According to HSE06 hybrid DFT, Mg4Ti5NbO16 (space group P1) has a calculated minimum direct energy gap of 0.17 eV.

At the r2SCAN meta-GGA level, PrIr3B2 (space group P6/mmm) (remark: 4f moments left out) shows a total magnetic moment per atom of 0.0 Bohr magnetons per atom.

At the r2SCAN+rVV10 level, SrZrO3 (strontium zirconium trioxide) (space group Pnma) shows a compression modulus of 164 GPa. In experiments on SrZrO3 (Pnma), the bulk modulus is 157 GPa (powder, quoted from McKnight et al. and Knight and Bull).

According to HSE06 hybrid DFT, 6H hexagonal perovskite Ba3Fe2WO9 has a calculated band gap Eg of 2.9 eV.